Calculated properties

compound & symmetry & functional & energy of formation [eV/atom] & observed \\
\hline
BaPt & P6$_{3}$/mmc, no. 194 & DFT-r2SCAN & -0.89 & - \\
MgTe & Pnnm & DFT-r2SCAN & -1.03 & MgTe (wurtzite, P63mc): formation enthalpy -209.3 kJ/mol (298 K) \\
TiO2 & C2/m & DFT-r2SCAN & -3.30 & TiO2 (rutile, P42/mnm): formation enthalpy -945 kJ/mol (298 K) \\
Sr$_{2}$MgTeO$_{6}$ & I4/m, no. 87 & DFT-r2SCAN & -2.55 & - \\
CaTiF5 & C2/c & r2SCAN+U+rVV10 & -3.92 & - \\
ScTi2N3 & I4/mmm & DFT-r2SCAN & -2.00 & - \\
Sc$_{2}$Ti$_{6}$N$_{7}$ & P4$_{3}$32, no. 212 & DFT-r2SCAN & -1.92 & - \\
BaWS$_{4}$ & Pnma, no. 62 & r2SCAN+rVV10 & -1.24 & - \\
Sc$_{3}$As$_{2}$S & Immm, no. 71 & DFT-r2SCAN & -1.80 & - \\
Ta3B2 & P4/mbm & DFT-r2SCAN & -0.74 & - \\
Na & Im$\bar{3}$m, no. 229 & DFT-r2SCAN & 0.00 & - \\
BiTe & P-3m1 & DFT-PBEsol & -0.19 & formation enthalpy -34 kJ/mol (298 K, EMF of concentration cells) \\
LaNi2Zn3 & Amm2 & DFT-r2SCAN & -0.31 & - \\
Co$_{2}$NbAl & I4/mmm, no. 139 & DFT-r2SCAN & -0.40 & - \\
ScTiGe & P4/nmm, no. 129 & DFT-PBEsol & -0.77 & - \\
In$_{8}$W$_{7}$Se$_{14}$S$_{8}$ & P$\bar{6}$, no. 174 & DFT-r2SCAN & -0.68 & - \\